Calculated properties

According to DFT (LDA), zinc blende CdTe has a calculated energy gap of 0.45 eV. In the lab, it shows a band gap of 1.44 eV (β, 300 K).
At the WC level, ZrSiC₂ in P3m1 shows a formation energy from the elements of -0.05 eV per atom.
According to DFT (PBEsol), BAlN₂ in P-4m2 has a mass density of 3.391 g/cc, an average nearest-neighbor distance ⟨d_NN⟩ of 1.692 Å, an a-axis length of 2.795 Å, a unit-cell parameter c of 4.125 Å and an average of the 4 shortest interatomic distances from the B site of 1.643 Å.
At the DFT (PBE) level, wurtzite GaN in P6₃mc ((0001) biaxial strain, ε = +0.75%) shows an atomic volume of 12.3 Å^3/atom. Experimentally, unstrained GaN (P63mc) has a volume of 11.52 Å³/atom (diffraction).
At the DFT (r2SCAN) level, TiNi2B in Fm-3m shows a minimum optical phonon frequency ω_min at the Γ point (imaginary modes negative) of 111.7 1/cm.
At the DFT (PBEsol) level, CaGaSnH in P3m1 (constrained to the CaGaGeH lattice) shows a near-Fermi-level density of states (DOS, window half-width ≈ 0.2 eV) of 0.026 states/eV per atom.
According to DFT (PBE), geikielite (MgTiO₃) has an atomic volume of 10.5 Å^3/atom. In the lab, it shows a volume of 10.25 Å³/atom (diffraction).
According to rigid-ion Morse (force field), ZnO in F-43m (+2.25% biaxial strain in the (001) plane, other dimensions held) has a strain energy of 10.80 meV per atom and an average of the two in-plane principal stresses (tension taken as positive) of 6.236 GPa.
According to DFT (PBEsol), AlB2-type ScB2 in P6/mmm (+1.5% shear strain between [11-20] and [1-100]) has an average nearest-neighbor distance ⟨d_NN⟩ of 2.029 Å, a minimum distance from Sc to its nearest neighbors of 2.500 Å and a maximum first-shell bond length around scandium of 2.516 Å.
At the DFT (PBEsol) level, BeSnS₂ in P3m1 shows a single-crystal elastic constant C11 of 111.3 GPa, a single-crystal elastic constant C12 of 34.54 GPa, a single-crystal elastic constant C13 of 5.78 GPa, a single-crystal elastic constant C33 of 27.35 GPa and a single-crystal elastic constant C44 of -13.30 GPa.
According to rSCAN, ScInN₂ in P-4m2 has a formation energy from the elements of -0.99 eV per atom.
According to PET-OMAD-S (machine-learned potential), cubic BaCl₂ has an arithmetic mean of the Voigt and Reuss shear moduli of 8.75 GPa, a Young's modulus (Voigt–Reuss–Hill average) of 24.04 GPa, a single-crystal elastic constant C11 of 48.68 GPa, a single-crystal elastic constant C12 of 23.31 GPa, a single-crystal elastic constant C44 of 6.80 GPa and a polycrystalline Poisson's ratio ν (Hill average) of 0.374.
According to PBE0, B3 AlSb has a calculated energy gap of 2.43 eV. In the lab, it shows a band gap of 1.63 eV (300 K).
According to DFT (LDA), YScN₂ in P3m1 has an atomic volume of 14.8 Å^3/atom.
At the PET-MAD-S 1.6 (machine-learned potential) level, HfTi₂CN₂ in P3m1 shows a compression modulus of 245 GPa.
According to PET-OMAD-S (machine-learned potential), CdMgS2 in R3m has an atomic volume of 23.6 Å^3/atom.
At the DFT (PBE) level, Nb3In in Pm-3n shows an atomic volume of 18.8 Å^3/atom. As measured, it has a volume of 18.64 Å³/atom (diffraction).
At the DFT (r2SCAN) level, Zr₂Ag in I4/mmm shows a near-Fermi-level density of states (DOS, window half-width ≈ 0.2 eV) of 0.529 states/eV per atom, an average Fermi velocity of 4.374 10⁵ m/s, a ħω_p (directional average) of 3.840 eV, an intraband plasma energy for polarisation parallel to the basal plane of 3.720 eV, an intraband plasma frequency ω_p (E ∥ c) of 4.070 eV and a ρ_0λ averaged over transport directions of 17.13 10⁻¹⁶ Ω m².
According to MACE-MPA-0 (machine-learned potential), InAlP2 in P3m1 (+0.8% biaxial strain in the (0001) plane) has an atomic volume of 23.8 Å^3/atom.
According to DFT (PBEsol), GeO₂ in I4₁/amd has an isotropic aggregate V_S of 4.024 km s⁻¹ and a Debye temperature from elastic wave velocities of 610.1 K. In the lab, GeO2 (rutile, P42/mnm) shows a transverse speed of sound of 4.85 km/s (polycrystal) and a Debye temperature of 773.3 K (293 K, from elastic constants, Hill average of single-crystal elastic constants, ultrasonic pulse).
At the DFT (r2SCAN) level, hexagonal VB₂ shows an atomic volume of 7.8 Å^3/atom. In experiments on VB2 (P6/mmm), the volume is 7.82 Å³/atom (diffraction).
According to DFT (LDA), Cs₄I₃Cl in Im-3m has a formation energy from the elements of -1.91 eV per atom.
According to WC, LaAl₂As₂ in P-3m1 has a calculated energy gap of 0.00 eV.
According to DFT (PBEsol), zinc blende ZnS ((001) biaxial strain, ε = +1%) has an atomic volume of 19.3 Å^3/atom. Experimentally, unstrained ZnS (F-43m) has a volume of 19.78 Å³/atom (diffraction).
According to DFT (PBE), In4P3N in P-43m has an atomic volume of 23.5 Å^3/atom.
According to GFN1-xTB (tight binding), InAl₂As₃ in I-4m2 (remark: doubtful: it relaxed to a cell whose proportions differ from the given one's by over 8%) has an atomic volume of 23.0 Å^3/atom.
According to DFT (r2SCAN), LiPt5 in P6/mmm has a formation energy from the elements of -0.13 eV per atom.
At the DFT (r2SCAN) level, face-centered cubic Pd (shear strain of +3.38% between the [110] and [001] directions) shows an electron-phonon coupling parameter of 0.408 and a conduction-electron mean free path at 300 K of 7.888 nm.
At the DFT (PBE) level, fcc Ca in Fm-3m shows a near-Fermi-level density of states (DOS, window half-width ≈ 0.2 eV) of 1.170 states/eV per atom, an average Fermi velocity of 4.082 10⁵ m/s, an arithmetic mean of the Voigt and Reuss shear moduli of 8.78 GPa, a Young's modulus (Voigt–Reuss–Hill average) of 23.40 GPa, a single-crystal elastic constant C11 of 27.12 GPa and a single-crystal elastic constant C12 of 21.45 GPa. Experiment gives Ca (Fm-3m) a shear modulus of 7.4 GPa (fcc), a Young's modulus of 20.7 GPa, a C11 of 22.8 GPa (single crystal) and a C12 of 18.22 GPa (inelastic neutron scattering).
At the DFT (PBEsol) level, rock salt LiCl (at a pressure of 6 GPa) shows an atomic volume of 14.4 Å^3/atom. As measured, LiCl (Fm-3m) at ambient pressure has a volume of 17.00 Å³/atom (diffraction).
At the DFT (LDA) level, zinc blende GaP shows an atomic volume of 20.1 Å^3/atom. Experiment gives it a volume of 20.24 Å³/atom (diffraction).
According to HSE06@PBE, alpha-quartz SiO2 in P3121 (at 4 GPa) has a calculated energy gap of 7.99 eV. Measurements on SiO2 (quartz, P3121) at ambient pressure find a band gap of 9.0 eV (approximate).